DFT results

With r²SCAN+D3(BJ), we obtain for SbO2IF8 in P21/c (at 2 GPa) a unit-cell edge length a of 5.313 Å, a b of 9.549 Å, a cell parameter along the c axis of 12.01 Å, a mass per unit volume of 4.795 g/cm³, a mean distance to the closest neighbouring atom of 1.837 Å and a minimum distance from F to its nearest neighbors of 1.822 Å. In the lab, SbO2IF8 (P21/c) shows a = 5.72, b = 9.96, c = 12.56 Å (single crystal, single-crystal X-ray diffraction, on the paper's own axes).

Calculations on La4AgZn2Al in C2 with DFT-PBEsol yield an average DOS within approximately ±0.4 eV of the Fermi level of 0.925 states/eV per atom and an energy per atom referenced to the R-3m atomic arrangement of 0.153 meV per atom.

With DFT-r2SCAN, we obtain for ScGaNb2O8 in P-1 ((010) in-plane biaxial strain of +3%) (remark: doubtful) a CBM effective mass of 2.43 m_0.

With HSE06+D3, we obtain for CS2 in P42/mnm (at 4 GPa) (remark: doubtful) a mh* (harmonic average over directions) of 0.650 m_0.

Calculations on TaW3Co8 in P-4m2 with DFT-r2SCAN yield a heat of formation of 0.03 eV atom⁻¹.

With DFT-PBEsol, we obtain for NbNi4Al in F-43m (remark: without LO-TO splitting) a highest optical phonon frequency at Γ of 426 cm⁻¹.

Calculations on BNH2 in P43212 (at 0.5 GPa) with r²SCAN+D3(BJ) (remark: without LO-TO splitting) yield a highest optical phonon frequency at Γ of 3602 cm⁻¹. In experiments on BNH2 (P43212) at ambient pressure, the highest zone-centre phonon is 3442 cm⁻¹ (105 K, ATR infrared spectroscopy).

With DFT-r2SCAN, we obtain for HfZrMo2Si2 in Pmn21 a Debye temperature from elastic constants of 462.3 K.

Calculations on Hf3Br2Cl4 in P3m1 (biaxially strained by -2.25% in the (0001) plane, cell otherwise fixed) with r²SCAN+D3(BJ) (remark: doubtful: two programs disagree under rev-vdW-DF2) yield a strain energy per atom of 14.46 meV per atom.

Calculations on bcc Y in Im-3m (at 2 GPa) with DFT-r2SCAN yield an elastic constant C44 of 19.51 GPa and a νH of 0.423. When Y (hcp, P63/mmc) at ambient pressure is measured, the Poisson's ratio is 0.258.

With DFT-PBEsol, we obtain for ScZrTaO6 in P42nm (+1.5% shear strain between [001] and [110]) a theoretical min. direct gap of 3.385 eV.

Calculations on Ta5Nb2 in I4/mmm ((001) in-plane biaxial strain of -1.5%) with DFT-r2SCAN yield a unit-cell edge length a of 3.253 Å, a cell parameter along the c axis of 23.56 Å, a mass per unit volume of 14.53 g/cm³, a mean distance to the closest neighbouring atom of 2.846 Å, a minimum distance from Ta to its nearest neighbors of 2.848 Å and a distance from tantalum to the furthest atom in its first coordination sphere of 2.858 Å.

Calculations on BaSrY2O5 in P-1 (P-1 order with 0% unlike pairs) with SevenNet-l3i5+D3(BJ) (machine-learned potential) yield a mean atomic volume of 16.8 Å³/atom.

With PET-MAD-S 1.6 (machine-learned potential), we obtain for In2GaAs3 in C2/m a mean atomic volume of 22.6 Å³/atom.

With WC, we obtain for Li2PbSi in F-43m a mean atomic volume of 20.2 Å³/atom.

Calculations on Y4SiGeTe2 in Cmmm with DFT (LDA) yield an average DOS within approximately ±0.2 eV of the Fermi level of 0.260 states/eV per atom.

With optB86b-vdW, we obtain for MnRh2In in P4/mmm a mean atomic volume of 15.1 Å³/atom.

With DFT-PBEsol, we obtain for Hf4GaS8 in F-43m a mean atomic volume of 20.7 Å³/atom.

Calculations on Li2CdGeSe2Te2 in C2 with PET-OMAD-S+D3(BJ) (machine-learned potential) yield an energy per atom referenced to the Fmm2 atomic arrangement of 1.695 meV per atom.

With DFT-r2SCAN, we obtain for V3Mn4Ga in R-3m (remark: doubtful) an average DOS within approximately ±0.2 eV of the Fermi level of 0.478 states/eV per atom, a degree of spin polarisation around EF of 17.70 % and a maximum spin magnetic moment on a single atom of 3.144 Bohr magnetons.

With rev-vdW-DF2, we obtain for WMo2S4Se2 in P3m1 a heat of formation of -0.86 eV atom⁻¹.

Calculations on BaSrIn4O8 in P-31m with SG4 yield a CBM effective mass of 0.26 m_0.

Calculations on NbO2 in I41/amd (-3% biaxial strain in the (001) plane) with DFT-PBEsol yield an average DOS within approximately ±0.2 eV of the Fermi level of 0.202 states/eV per atom, a strain energy per atom of 54.43 meV per atom and an avg. in-plane stress (+ = tension) of -26.87 GPa.

With EV93, we obtain for Li2GeSe3 in Imm2 a CBM effective mass of 0.40 m_0.